| formula | symmetry | system | theory | computed smallest direct gap [eV] | measured |
|---|---|---|---|---|---|
| PbBr₂ (lead bromide) | Cmce, No. 64 | +1% biaxial strain parallel to (001), zero out-of-plane strain | DFT (LDA) | 2.376 | unstrained PbBr2 (Pnma): band gap 4.1 eV (8 K, two-photon excitation spectroscopy) |